First-principles data

* Mn3Fe3Si2P (P-62m), transition: Curie: PBE linear response Curie-Weiss temperature from linear response 1234 K, energy width of the spin-wave dispersion from a linear-response (LR) calculation 734 meV
* Cs₂CoMnO₄ (I4̄, No. 82): DFT (r2SCAN) mean atomic volume 18.1 Å3/atom
* MnCr2S4 (P63mc): a learned potential, on a structure that the potential relaxed and DFT didn't volume after relaxation with a machine-learning interatomic potential instead of DFT 17.99 Å3/atom, MLFF formation energy E_form of the MLFF-optimised structure without DFT re-optimisation -0.943 eV/atom, MLIP energy above competing phases (MLIP-relaxed structure, no DFT relaxation) 50 meV atom⁻¹ [experimental value: MnCr2S4 (Fd-3m): volume 18.45 Å³/atom (diffraction)]
* RbCrCl₄ (P4/mmm, No. 123): r²SCAN with spin-orbit coupling in second variation r2SCAN orbital moment on the atom with the largest magnetic moment -0.025 Bohr magnetons
* CoTcCl₆ (P4/n, No. 85): r²SCAN+U maximum local moment m_max 2.58 Bohr magnetons, net magnetization 0.00 T, energy of the lowest non-ferromagnetic order relative to the ferromagnetic state -38.2 meV per magnetic atom
* Cs2Al4O7 (P-1): DFT (r2SCAN) formation energy from the elements -2.90 eV/atom
* alpha-NaMnO2 (C2/m): PBE0 mean atomic volume 10.8 Å3/atom [experimental value: volume 10.70 Å³/atom (diffraction)]
* CsAgCoF₆ (C2/c, No. 15): r²SCANh maximum local moment m_max 3.10 Bohr magnetons, net magnetization 0.00 T, energy of the lowest non-ferromagnetic order relative to the ferromagnetic state -29 meV per magnetic atom
* Li₃Mn₂ReO₆ (C2/m, No. 12): r²SCAN+U formation energy from the elements -2.01 eV/atom
* defect chalcopyrite HgIn₂Se₄: DFT (PBE) mean atomic volume 30.5 Å3/atom [experimental value: volume 28.00 Å³/atom (diffraction)]
* CsKTeI₄ (Pmmm, No. 47): hybrid DFT (HSE06) calculated electronic band gap 1.78 eV
* K₉V₂P₄F₅ (Fmm2, No. 42): DFT (r2SCAN) density 2.19 g cm⁻³, energy above the convex hull of competing phases 46 meV atom⁻¹, energy of cohesion 3.49 eV/atom, total density of states (TDOS) at EF 0.02 per eV per atom
* Sb₂Te₂S (R3̄m, No. 166): r²SCAN+rVV10 formation energy from the elements -0.19 eV/atom
* Hf₃Ni₃Sb₄ (Amm2, No. 38): r²SCAN+rVV10 shear modulus 59 GPa, modulus of elasticity 148 GPa
* HSi₂O₃Cl (P1, No. 1): optB86b-vdW exfoliation energy (E_exf) 12.3 meV Å⁻², monolayer ionization potential 8.03 eV, net magnetic moment per unit area of a freestanding monolayer 0 μB per nm², calculated ΔE (lowest direct gap − fundamental gap, free-standing 1L) 0.02 eV, calculated Eg(monolayer) − Eg(bulk) 0.21 eV
* TlHgF₃ (R3m, No. 160): hybrid DFT (HSE06) calculated direct band gap 4.56 eV